Task: estimate the M06 result for monoclinic Cd2HgSe2Te [Cm].
Answer: theoretical band gap 0.66 eV

Q: What does hybrid DFT (HSE06) give for Mn2InB2 [Cmmm]?
A: The electronic density of states near the Fermi level (within about 0.4 eV) is 0.219 states/eV per atom, the modulus of rigidity (Hill average) is 93.89 GPa, the VRH-averaged elastic modulus E is 245.6 GPa, the ω_max(Γ) of the simulation cell is 913.1 cm-1, the isotropic Poisson ratio (VRH) is 0.308 and the longitudinal wave speed cL in a polycrystal is 6.480 km/s.

Task: estimate the SevenNet-l3i5 (machine-learned potential) result for hexagonal Al4Pt2GaGe [P-6m2].
Answer: formation energy per atom -0.45 eV atom⁻¹

Q: What does hybrid DFT (HSE06) give for rutile-type ZrO2 (+3% biaxial strain in the (001) plane, other dimensions held)?
A: The theoretical minimum direct band gap is 5.023 eV.
Measurements on unstrained ZrO2 (monoclinic, P21/c) find a smallest direct gap of 5.3 eV (electron energy loss spectroscopy).